Simulation summary

Calculations on H2CdO2 (space group Cm) (+2% uniaxial strain along [100]) with PBEsol yield a volume per atom of 9.9 Å^3/atom. Experimentally, unstrained H2CdO2 (Cm) has a volume of 9.85 Å³/atom (diffraction).